Within MACE-MPA-0 (machine-learned potential), ZrHfN2 (space group P4/mmm) is found to have a formation energy per atom of -1.78 eV per atom.
MnFePd2 (space group Pmmm) was studied in PBE (remark: not the ground state), where its formation energy per atom equals -0.09 eV per atom.
CuCdGaO3 (space group P3m1) was studied in MACE-MPA-0 (machine-learned potential), where its formation energy per atom equals -1.11 eV per atom.
Within PET-OMAD-S (machine-learned potential), InAlAsSb (space group R3m) is found to have a formation energy per atom of -0.14 eV per atom.
Rb2Zn3GeAs4 (space group C222) was studied in PBEsol, where its formation energy per atom equals -0.30 eV per atom.
Within r2SCAN, NiAs-type CrSb (remark: doubtful: it includes the strain energy of another functional's geometry) is found to have a formation energy per atom of -0.07 eV per atom. When it is measured, the formation enthalpy is -5.999 kJ/mol, or -0.03109 eV/atom (powder, 298 K, high-temperature direct synthesis calorimetry).
Within SevenNet-0 (machine-learned potential), Zr3TiS8 (space group Pmm2) (remark: doubtful: it relaxed to a cell whose proportions differ from the given one's by over 8%) is found to have a formation energy per atom of -1.36 eV per atom.
SrN2 (space group I4/mmm) was studied in PET-OMAD-S (machine-learned potential), where its formation energy per atom equals -0.66 eV per atom.
Within PBEsol, Hf3Si3N8 (space group P-6) is found to have a formation energy per atom of -1.21 eV per atom.
Within PBEsol, ScPb2TaO6 (space group Amm2) is found to have a formation energy per atom of -2.44 eV per atom.
CoPdNiSi6 (space group Imm2) was studied in PET-OMat-S (machine-learned potential), where its formation energy per atom equals -0.35 eV per atom.
Hf4AlGa (space group P4/mcc) was studied in PBE, where its formation energy per atom equals -0.33 eV per atom.
Ru2Ni (space group P-62m) was studied in TPSS, where its formation energy per atom equals 0.12 eV per atom.
Within PBE, Ti2IrPtSi4 (space group Pm) (remark: doubtful: it includes the strain energy of another functional's geometry) is found to have a formation energy per atom of -0.55 eV per atom.
ZrWTe8 (space group P422) was studied in optB86b-vdW (remark: doubtful: it includes the strain energy of another functional's geometry), where its formation energy per atom equals -0.26 eV per atom.
In2GaAlO6 (space group P-6m2) was studied in r2SCAN, where its formation energy per atom equals -2.26 eV per atom.
Ga5P3As2 (space group Imm2) was studied in PBE (remark: doubtful: it includes the strain energy of another functional's geometry), where its formation energy per atom equals -0.36 eV per atom.
AuAsO2 (space group R-3m) was studied in PBE (remark: doubtful: it includes the strain energy of another functional's geometry), where its formation energy per atom equals -0.39 eV per atom.
Ce2HfO6 (space group P-3m1) was studied in MACE-MPA-0+D3(BJ) (machine-learned potential), where its formation energy per atom equals -3.67 eV per atom.
SiGe7 (space group P-43m) was studied in PBEsol, where its formation energy per atom equals 0.01 eV per atom.
Within PET-MAD-S 1.6 (machine-learned potential), SnSi3C4 (space group P-43m) is found to have a formation energy per atom of 0.03 eV per atom.
GeSiC2 (space group P3m1) was studied in PET-OMAD-S (machine-learned potential), where its formation energy per atom equals 0.07 eV per atom.
Within SevenNet-l3i5 (machine-learned potential), MgZnGe2O6 (space group R3) is found to have a formation energy per atom of -1.84 eV per atom.
NbTiSiGe (space group Pmmm) was studied in PBE, where its formation energy per atom equals -0.37 eV per atom.